First-principles data

PBE+D3(BJ) gives vanadium disulfide (VS2) (space group P-3m1) (remark: without LO-TO splitting) an ω_max(Γ) of 450 cm-1. Experiment gives it a highest zone-centre phonon of 390 cm⁻¹ (powder, 5 K, far-infrared absorption in a CsI pellet).
DFT-PBE gives Ba2TiSnO6 (space group Fm-3m) (remark: without LO-TO splitting) an ω_max(Γ) of 716 cm-1.